Simulation summary

1. PbSi2 (space group I4/mmm, No. 139): PET-OMat-S (machine-learned potential) volume 21.2 Å³/atom
2. Co2ZrPt2 (space group I4/mmm, No. 139): MACE-MPA-0 (machine-learned potential) shear modulus (Hill average) 35.26 GPa, Young's modulus (Hill average) 98.70 GPa, elastic constant C11 191.2 GPa, elastic constant C12 174.2 GPa, elastic constant C13 124.9 GPa, elastic constant C33 242.7 GPa
3. Sc3LaN (space group Pm-3m, No. 221): MACE-MPA-0 (machine-learned potential) volume 20.8 Å³/atom
4. SnTe (space group Fm-3m, No. 225), cell parameters taken from GeTe: PET-OMat-S (machine-learned potential) shear modulus (Hill average) 22.28 GPa, Young's modulus (Hill average) 61.60 GPa, elastic constant C11 224.6 GPa, elastic constant C12 18.45 GPa, elastic constant C44 1.48 GPa, Poisson's ratio (Hill average) 0.382; vs experiment: unstrained SnTe (Fm-3m): shear modulus = 20.8 GPa (isotropic average of measured elastic constants), Young's modulus = 51.2 GPa (ultrasonic pulse echo), C11 = 109.3 GPa (298 K), C12 = 7.5 GPa (298 K), C44 = 9.69 GPa (298 K), Poisson's ratio = 0.267 (isotropic average of measured elastic constants)
5. In2Ga2SSe3 (space group P3m1, No. 156), (0001) in-plane biaxial strain of -2%: PET-MAD-S 1.6+D3(BJ) (machine-learned potential) energy relative to the unstrained cell 6.974 meV/atom, mean in-plane stress, positive in tension -2.243 GPa
6. TaWGe2Si2 (space group C2, No. 5): r²SCAN density 10.45 g/cm³, mean distance to the nearest neighbour 2.543 Å, lattice constant a 4.750 Å, lattice constant b 8.762 Å, lattice constant c 4.932 Å, β of the conventional cell 118.8 °
7. rock-salt LaP (space group Fm-3m), +3% biaxial strain in the (001) plane: GGA-PBEsol lowest optical phonon at the zone centre (negative if imaginary) 117.4 cm⁻¹
8. ZnTeO4, two-dimensional crystal, cell parameters taken from ZnWO4: HSE06@PBE ionization energy 9.39 eV